Simulation summary

r2SCAN+D3(BJ)-ATM gives KNbO3 (space group R-3) a calculated lowest direct bandgap of 4.511 eV.

Experiment gives RbH (Fm-3m) a bulk modulus of 10 GPa (powder, high-pressure X-ray diffraction). LDA gives NaCl-type rubidium hydride a bulk modulus of 15 GPa.

LDA predicts that FeGa (space group Pm-3m) has a magnetic moment per atom of 0.3 μB per atom.

r2SCAN predicts that TaRu$_{3}$B (space group Pm-3m) has a ΔH$_{f}$ of -0.3 eV atom⁻¹.

PBEsol gives dimagnesium tricarbide (space group C2/m) a wavenumber of the lowest-lying optical phonon at the Brillouin zone centre (negative if imaginary) of 229.7 cm-1.

WC gives Lu$_{3}$SeP$_{2}$ (space group Immm) a ΔH$_{f}$ of -1.7 eV atom⁻¹.

HSE06 gives LiCd$_{2}$InTe$_{2}$Se$_{2}$ (space group Fmm2) an average distance from Se to its 4 nearest neighbors of 2.647 Å.

PET-MAD-S 1.6 (machine-learned potential) gives Cs$_{2}$CaCdBr$_{6}$ (space group Fm-3m) a ΔH$_{f}$ of -2.0 eV atom⁻¹.

r2SCAN gives Zr$_{3}$AgZn$_{2}$ (space group P4/mmm) (-1.6% (001) biaxial strain) a volume of 19 Å^3/atom.

SCAN gives RuCuNiAl$_{3}$ (space group P3m1) a calculated VBM–CBM gap of 0.0 eV.

r2SCAN gives Rh2O3(II)-type indium sesquioxide (+4.5% (001) biaxial strain) a wavenumber of the lowest-lying optical phonon at the Brillouin zone centre (negative if imaginary) of 94.10 cm-1.

HSE06 predicts that Rh$_{3}$NiAl$_{2}$ (space group P4/mmm) has a magnetic moment per atom of 0.3 μB per atom.

HISS+SOC gives TaNi6Sn (space group P4/mmm) a calculated VBM–CBM gap of 0.0 eV.

TM gives ScZnAu4 (space group Cmmm) a volume of 17 Å^3/atom.

LDA gives Pb2CaAsBr2Cl (space group P4/mmm) (on the lattice of Pb2CaSbBr2Cl) a wavenumber of the lowest-lying optical phonon at the Brillouin zone centre (negative if imaginary) of -72.13 cm-1.

PBEsol gives WPt$_{3}$ (space group Pmmm) a ρ(300 K) of 9 μΩ-cm.

PBEsol gives Ta$_{2}$Ge (space group I4/mmm) an average DOS within approximately ±0.2 eV of the Fermi level of 0.482 states/eV per atom, an average electron speed at the Fermi level of 5.368 10⁵ m/s, a Drude ħω_p (rms average over x, y and z) of 4.994 eV, an ω$_{p}$ (basal plane) of 4.598 eV, a c-axis Drude plasma frequency of 5.705 eV and a ρ × λ (directional average) of 12.11 10⁻¹⁶ Ω m².

LDA gives ScSbSe (space group P4/nmm) (uniaxially strained by +1.5% along [001]) an average DOS within approximately ±0.2 eV of the Fermi level of 0.384 states/eV per atom, a strain energy of 1.849 meV/atom and a uniaxial stress σ (positive in tension) of 1.721 GPa.

HSEsol predicts that Ni$_{2}$Al$_{3}$ (space group P6$_{3}$/mmc) has an average DOS within approximately ±0.2 eV of the Fermi level of 0.330 states/eV per atom.

r2SCAN gives Au5Ag (space group P4/mmm) a ρ of 17.30 g/cm3, a mean nearest-neighbour distance of 2.898 Å, a unit cell dimension a of 2.898 Å, a unit-cell parameter c of 12.49 Å and a mean distance between the silver site and the 12 closest atoms of 2.905 Å.

As measured, Na2ZnSnS4 (tetragonal, I-4) has a band gap of 3.1 eV. PBEsol+D3(BJ) predicts that Na$_{2}$ZnSnS$_{4}$ (space group I-42m) has a calculated VBM–CBM gap of 1.3 eV.

PBEsol predicts that InAl$_{2}$SbAs$_{2}$ (space group Cm) has a ΔH$_{f}$ of -0.3 eV atom⁻¹.

r2SCAN gives HfZr5N2 (space group C2) an average distance from Hf to its 2 nearest neighbors of 2.231 Å and an average distance from Zr to its 2 nearest neighbors of 2.268 Å.

HISS predicts that Fe$_{2}$Pd$_{2}$Al (space group R-3m) has a calculated VBM–CBM gap of 0.0 eV.